First-principles data

rhombohedral AuAg₃O₂ (R3̄m) / HSE06 hybrid DFT / V/N: 18.3 Å3/atom
orthorhombic Au₈VNb (Cmmm) / SCAN+rVV10 / V/N: 16.7 Å3/atom
orthorhombic zinc tantalate (Imm2) / DFT (PBEsol) / V/N: 12.0 Å3/atom [measured: ZnTa2O6 (Pbcn): volume = 11.32 Å³/atom (diffraction)]
In4AsPSb2 (Cm) / DFT (PBEsol) / V/N: 30.5 Å3/atom
monoclinic SnInAg₁₀ (C2/m) / vdW-DF3-opt2 / V/N: 17.9 Å3/atom
tetragonal SnMn₂ (P4/nmm) / MS-B86bl (remark: doubtful) / V/N: 17.3 Å3/atom [measured: SnMn2 (P63/mmc): volume = 15.48 Å³/atom (diffraction)]
monoclinic La₃K₃S₃Te₂Se (Cm) / N12 / V/N: 32.0 Å3/atom
tetragonal perovskite barium lead oxide / HSE06 hybrid DFT / V/N: 15.5 Å3/atom [measured: BaPbO3 (C2/m): volume = 15.47 Å³/atom (diffraction)]
GeSiC (P3m1), at 1.5 GPa / DFT-LDA / V/N: 13.3 Å3/atom
orthorhombic vanadium digermanide (Fddd) / DFT (PBEsol) / V/N: 14.3 Å3/atom
trigonal Al₂Ti₆O (P3̄m1) / r2SCAN meta-GGA / V/N: 15.0 Å3/atom
trigonal ordered Nb₀.₅Ta₀.₅SiC₂ (P3m1) / optB88-vdW / V/N: 12.4 Å3/atom